First-principles data

Crystal & Space group & System & measured & Method & Remark & Result \\
\hline
rhombohedral RbCrS2 & No. 160 & (10-10) biaxial strain, ε = +1% & - & HSE & - & c lattice constant 22.54 Å; density 3.815 g cm⁻³; mean nearest-neighbour distance 2.655 Å; smallest first-neighbour distance of sulfur 2.455 Å; distance from sulfur to the furthest atom in its first coordination sphere 2.472 Å; (10-10) out-of-plane strain -0.544 % \\
trigonal Hg3Zn3S5Se & No. 156 & - & - & r²SCAN & doubtful: two programs disagree under PBEsol & c lattice constant 19.94 Å \\
hexagonal GaBNAs & No. 187 & at 1 GPa & - & HSE06+D3 & doubtful: two programs disagree under rev-vdW-DF2 & c lattice constant 6.921 Å \\
rhombohedral HgIn4Sb4S & No. 160 & -1% uniaxial strain parallel to [1-100] & - & GGA-PBEsol & - & c lattice constant 55.03 Å; density 5.968 g cm⁻³; mean nearest-neighbour distance 2.720 Å; smallest first-neighbour distance of indium 2.488 Å; distance from indium to the furthest atom in its first coordination sphere 2.823 Å; mean transverse normal strain 0.332 % \\
rhombohedral CaBi2SnO6 & No. 146 & +0.5% uniaxial strain parallel to [11-20] & - & r²SCAN & - & c lattice constant 14.80 Å; density 7.532 g cm⁻³; mean nearest-neighbour distance 2.136 Å; smallest first-neighbour distance of bismuth 2.228 Å; distance from bismuth to the furthest atom in its first coordination sphere 2.643 Å; mean transverse normal strain -0.227 % \\
rutile-type tungsten dioxide & - & (100) biaxial strain, ε = +1% & unstrained WO2 (monoclinic, P21/c): density 10.8 g/cm³ (298 K) & r²SCAN & - & c lattice constant 2.699 Å; density 10.78 g cm⁻³; mean nearest-neighbour distance 1.968 Å; smallest first-neighbour distance of tungsten 1.968 Å; distance from tungsten to the furthest atom in its first coordination sphere 2.049 Å; (100) out-of-plane strain -1.127 % \\
AlB2-type hafnium diboride & - & (10-10) biaxial strain, ε = +0.75% & unstrained HfB2 (P6/mmm): a = 3.14, c = 3.48 Å (powder), density 11.19 g/cm³ & r²SCAN & - & c lattice constant 3.507 Å; density 11.07 g cm⁻³; mean nearest-neighbour distance 2.043 Å; smallest first-neighbour distance of hafnium 2.518 Å; distance from hafnium to the furthest atom in its first coordination sphere 2.527 Å; (10-10) out-of-plane strain -0.216 % \\
rhombohedral ZnSiAs2 (zinc silicon arsenide) & No. 160 & (11-20) biaxial strain, ε = -2% & unstrained ZnSiAs2 (chalcopyrite, I-42d): density 4.7 g/cm³ & r²SCAN & - & c lattice constant 18.89 Å; density 4.751 g cm⁻³; mean nearest-neighbour distance 2.334 Å; smallest first-neighbour distance of silicon 2.268 Å; distance from silicon to the furthest atom in its first coordination sphere 2.484 Å; (11-20) out-of-plane strain 1.641 % \\
AlB2-type TiB2 & P6/mmm & +1.2% biaxial strain in the (10-10) plane & unstrained TiB2 (hexagonal, P6/mmm): c = 3.213 Å, density 4.52 g/cm³ (theoretical density) & r²SCAN & - & c lattice constant 3.260 Å; density 4.426 g cm⁻³; mean nearest-neighbour distance 1.957 Å; smallest first-neighbour distance of boron 1.744 Å; distance from boron to the furthest atom in its first coordination sphere 1.760 Å; (10-10) out-of-plane strain -0.287 % \\
La2RhGa & Amm2 & - & - & GGA-PBEsol & doubtful & c lattice constant 10.93 Å \\
rhombohedral Al7P2AsSb4 & No. 160 & - & - & r²SCAN & doubtful: two programs disagree under PBEsol & c lattice constant 71.83 Å \\
trigonal TiSnTaSe6 & No. 156 & (10-10) biaxial strain, ε = +1% & - & r2SCAN+D3(BJ) & - & c lattice constant 18.69 Å; density 6.370 g cm⁻³; mean nearest-neighbour distance 2.612 Å; smallest first-neighbour distance of tantalum 2.616 Å; distance from tantalum to the furthest atom in its first coordination sphere 2.625 Å; (10-10) out-of-plane strain -0.335 % \\
rhombohedral Ga5N3As2 & No. 160 & (10-10) biaxial strain, ε = -2% & - & r²SCAN & - & c lattice constant 42.89 Å; density 5.951 g cm⁻³; mean nearest-neighbour distance 2.048 Å; smallest first-neighbour distance of nitrogen 1.915 Å; distance from nitrogen to the furthest atom in its first coordination sphere 2.119 Å; (10-10) out-of-plane strain 1.551 % \\
tetragonal Al2Se5 & No. 87 & +2% uniaxial strain parallel to [100] & - & r²SCAN & - & c lattice constant 6.379 Å; density 4.129 g cm⁻³; mean nearest-neighbour distance 2.452 Å; smallest first-neighbour distance of selenium 2.415 Å; distance from selenium to the furthest atom in its first coordination sphere 2.688 Å; mean transverse normal strain 0.082 % \\
tetragonal ordered Sn0.5Ge0.5O & No. 129 & +2% uniaxial strain parallel to [100] & - & r2SCAN+rVV10 & - & c lattice constant 9.104 Å; density 6.020 g cm⁻³; mean nearest-neighbour distance 2.122 Å; smallest first-neighbour distance of tin 2.180 Å; distance from tin to the furthest atom in its first coordination sphere 2.199 Å; mean transverse normal strain -0.897 % \\
famatinite Cu3SbS4 & - & (100) biaxial strain, ε = +0.8% & unstrained Cu3SbS4 (famatinite, I-42m): a = 5.38, c = 10.76 Å, density 4.635 g/cm³ (300 K) & r²SCAN & - & c lattice constant 10.82 Å; density 4.697 g cm⁻³; mean nearest-neighbour distance 2.311 Å; smallest first-neighbour distance of antimony 2.443 Å; distance from antimony to the furthest atom in its first coordination sphere 2.443 Å; (100) out-of-plane strain -1.003 % \\
rhombohedral Ga4AlAs3Sb2 & No. 160 & (10-10) biaxial strain, ε = +2.4% & - & r²SCAN & - & c lattice constant 51.91 Å; density 4.938 g cm⁻³; mean nearest-neighbour distance 2.531 Å; smallest first-neighbour distance of antimony 2.600 Å; distance from antimony to the furthest atom in its first coordination sphere 2.709 Å; (10-10) out-of-plane strain -1.332 % \\
rhombohedral lanthanum gallate & - & +1.2% uniaxial strain parallel to [1-100] & unstrained LaGaO3 (high-temperature, LaAlO3 type, R-3c): a = 5.579, c = 13.54 Å (high-temperature phase, hexagonal axes); unstrained LaGaO3 (perovskite, Pnma): density 7.208 g/cm³ (from unit-cell volume) & r²SCAN & - & c lattice constant 13.32 Å; density 7.194 g cm⁻³; mean nearest-neighbour distance 2.067 Å; smallest first-neighbour distance of lanthanum 2.431 Å; distance from lanthanum to the furthest atom in its first coordination sphere 2.435 Å; mean transverse normal strain -0.353 % \\
tetragonal YMn2Ga2C & No. 123 & -1% uniaxial strain parallel to [100] & - & r²SCAN & - & c lattice constant 5.557 Å; density 6.514 g cm⁻³; mean nearest-neighbour distance 2.275 Å; smallest first-neighbour distance of yttrium 2.778 Å; distance from yttrium to the furthest atom in its first coordination sphere 3.433 Å; mean transverse normal strain 0.260 % \\
rhombohedral CsKO & No. 160 & - & - & GGA-PBEsol & doubtful & c lattice constant 18.73 Å \\
hexagonal TlCoCl3 (thallium cobalt trichloride) & No. 194 & (10-10) biaxial strain, ε = -0.8% & unstrained TlCoCl3 (P63/mmc): a = 6.907, c = 5.981 Å (X-ray powder photographs) & GGA-PBEsol & - & c lattice constant 5.646 Å; density 5.480 g cm⁻³; mean nearest-neighbour distance 2.570 Å; smallest first-neighbour distance of cobalt 2.370 Å; distance from cobalt to the furthest atom in its first coordination sphere 2.377 Å; (10-10) out-of-plane strain 0.616 % \\
tetragonal Ag2PS4 & No. 121 & - & - & r²SCAN & doubtful & c lattice constant 7.979 Å \\
MgGeP2 & I-42d & +2% biaxial strain in the (100) plane & unstrained MgGeP2 (sphalerite, F-43m): density 2.92 g/cm³ (298 K, X-ray) & HSE & - & c lattice constant 10.83 Å; density 2.936 g cm⁻³; mean nearest-neighbour distance 2.396 Å; smallest first-neighbour distance of phosphorus 2.341 Å; distance from phosphorus to the furthest atom in its first coordination sphere 2.559 Å; (100) out-of-plane strain -1.986 % \\
tetragonal CuCd2GaSe4 & No. 82 & (110) biaxial strain, ε = -2.4% & - & HSE & - & c lattice constant 11.38 Å; density 5.669 g cm⁻³; mean nearest-neighbour distance 2.467 Å; smallest first-neighbour distance of gallium 2.406 Å; distance from gallium to the furthest atom in its first coordination sphere 2.421 Å; (110) out-of-plane strain 2.139 % \\